Computed values

[DFT-LDA] Pd4CoNi (space group P4/nmm, no. 129): calculated electronic band gap = 0.00 eV
[r2SCAN meta-GGA] YCoFeSiGe (space group P-4m2, no. 115), 1/1 SL: formation energy from the elements = -0.57 eV/atom
[rVV10] 1T-NbS2: D(E) averaged from about 0.4 eV below to about 0.4 eV above EF = 0.557 states/eV per atom
[MACE-MPA-0 (machine-learned potential)] ordered Ru2Si0.5Ge0.5 (space group Pmc21, no. 26), 1/1 SL: volume = 13.6 Å³/atom
[mBEEF] ordered TaVGe0.5Si0.5 (space group P4mm, no. 99): D(E) averaged from about 0.4 eV below to about 0.4 eV above EF = 0.528 states/eV per atom
[HSE06 hybrid DFT] SnPbMg2Se2Te2 (space group P3m1), 2 + 2 superlattice: density ρ = 5.111 g/cm^3, mean NN distance = 2.763 Å, unit cell dimension a = 4.257 Å, lattice constant c = 32.62 Å, average distance from Sn to its 3 nearest neighbors = 2.969 Å, average distance from Pb to its 3 nearest neighbors = 3.004 Å
[PET-OMAD-S (machine-learned potential)] NbPd4 (space group I4/m, no. 87): formation energy from the elements = -0.41 eV/atom
[r²SCAN+rVV10] PbZnSe2, two-dimensional crystal: formation energy from the elements = -0.44 eV/atom
[HSE06 hybrid DFT] Al2S2Te (space group I41md, no. 109): formation energy from the elements = -1.00 eV/atom
[DFT (PBEsol)] Hf4GaSn (space group Pbcm), 2 + 2 superlattice: formation energy from the elements = -0.38 eV/atom
[r²SCAN+SOC] ordered Ba0.5Sr0.5CdSb2 (space group P4mm, no. 99), 1/1 SL: calculated electronic band gap = 0.00 eV
[BEEF-vdW] ordered SrSi0.5Ge0.5O3 (space group P4/mmm, no. 123), 1/1 SL: power reflection coefficient at 589 nm = 13.82 %, refractive index at a wavelength of 589 nm = 2.163, optical extinction coefficient at a wavelength of 589 nm = 0.189, refractive index at a wavelength of 193 nm = 2.475, optical extinction coefficient at a wavelength of 193 nm = 0.249
[HSE06 hybrid DFT] LiNbO3-type ZnSnO3: unit cell dimension a = 5.274 Å, lattice constant c = 14.04 Å, density ρ = 6.837 g/cm^3, mean NN distance = 2.012 Å, average distance from Sn to its 6 nearest neighbors = 2.069 Å [measured: a = 5.262, c = 14.003 Å (powder)]
[r²SCAN+SOC] Ir2Sn2SeS (space group P-1), 4 + 4 superlattice: formation energy from the elements = -0.47 eV/atom
[PET-OMat-S (machine-learned potential)] Pd2AlGa (space group P4/mmm), 3 + 3 superlattice: bulk elastic modulus = 136 GPa
[r2SCAN meta-GGA] ordered Zn0.5Cd0.5CN2 (space group P-3m1, no. 164), 3/3 SL: energy at which optical absorption first reaches 10 per micrometre = 4.403 eV, power reflection coefficient at 589 nm = 14.12 %, refractive index at a wavelength of 589 nm = 2.204, optical extinction coefficient at a wavelength of 589 nm = 0.000, refractive index at a wavelength of 193 nm = 1.940, optical extinction coefficient at a wavelength of 193 nm = 1.173